DFT results

At the r²SCAN level, orthorhombic TaNb₂C₃ [Immm] (biaxial ε∥ = +2%, (001) plane) (remark: without LO-TO splitting) shows a maximum zone-center phonon frequency (no LO-TO splitting) of 634 1/cm.
At the DFT-LDA level, skutterudite CeRu₄P₁₂ (external pressure of 4 GPa) (remark: without LO-TO splitting) shows a maximum zone-center phonon frequency (no LO-TO splitting) of 449 1/cm.
At the r²SCAN level, alpha-calcium fluoride (+1.5% strain along [110], no Poisson relaxation) (remark: without LO-TO splitting) shows a maximum zone-center phonon frequency (no LO-TO splitting) of 324 1/cm. In the lab, unstrained CaF2 (fluorite, Fm-3m) shows a highest zone-centre phonon of 323 cm⁻¹ (single crystal, 300 K, Raman spectroscopy).
According to rev-vdW-DF2, CdCl2-type nickel chloride (biaxial ε∥ = +2%, (0001) plane) (remark: without LO-TO splitting) has a maximum zone-center phonon frequency (no LO-TO splitting) of 257 1/cm.
At the PBEsol+D3 level, tetragonal CaSe₂ [I4/mmm] (uniaxial strain ε = +1% along [001]) (remark: without LO-TO splitting) shows a maximum zone-center phonon frequency (no LO-TO splitting) of 225 1/cm.
According to PET-OMat-S (machine-learned potential), rhombohedral Mn₂CoCuSb₂ [R3m] (remark: without LO-TO splitting) has a maximum zone-center phonon frequency (no LO-TO splitting) of 235 1/cm.
At the r²SCAN level, AgCoO2 [R-3m] (+1.5% uniaxial strain along [0001]) (remark: without LO-TO splitting) shows a maximum zone-center phonon frequency (no LO-TO splitting) of 648 1/cm.
According to MACE-MPA-0 (machine-learned potential), tetragonal CaAl₂ZrO₆ [P4/mmm] (remark: without LO-TO splitting) has a maximum zone-center phonon frequency (no LO-TO splitting) of 818 1/cm.
According to PET-MAD-S 1.6 (machine-learned potential), trigonal InAl₂ [P3̄m1] (remark: without LO-TO splitting) has a maximum zone-center phonon frequency (no LO-TO splitting) of 298 1/cm.
According to GGA-PBE, PbClBr [P4/nmm] (remark: without LO-TO splitting) has a maximum zone-center phonon frequency (no LO-TO splitting) of 162 1/cm.
According to PET-OMat-S (machine-learned potential), L12 Cu₃Ag (biaxial ε∥ = +1%, (001) plane) (remark: without LO-TO splitting) has a maximum zone-center phonon frequency (no LO-TO splitting) of 216 1/cm.
At the PET-OMAD-S+D3(BJ) (machine-learned potential) level, cubic ordered AlSb₀.₂₅As₀.₇₅ [P4̄3m] (biaxial ε∥ = -0.75%, (001) plane) (remark: without LO-TO splitting) shows a maximum zone-center phonon frequency (no LO-TO splitting) of 388 1/cm.
At the rev-vdW-DF2 level, α-PbO [P4/nmm] (-0.5% biaxial strain in the (001) plane) (remark: without LO-TO splitting) shows a maximum zone-center phonon frequency (no LO-TO splitting) of 403 1/cm.
According to PBE+D3(BJ), InBAsBi [R3m] (remark: without LO-TO splitting) has a maximum zone-center phonon frequency (no LO-TO splitting) of 583 1/cm.
At the Tersoff (force field) level, trigonal ordered Ge₀.₇₅Si₀.₂₅ [P3̄m1] (remark: without LO-TO splitting) shows a maximum zone-center phonon frequency (no LO-TO splitting) of 429 1/cm.
At the PET-OMat-S (machine-learned potential) level, tetragonal HfW₂Ge₃Si₃ [I4mm] (remark: without LO-TO splitting) shows a maximum zone-center phonon frequency (no LO-TO splitting) of 388 1/cm.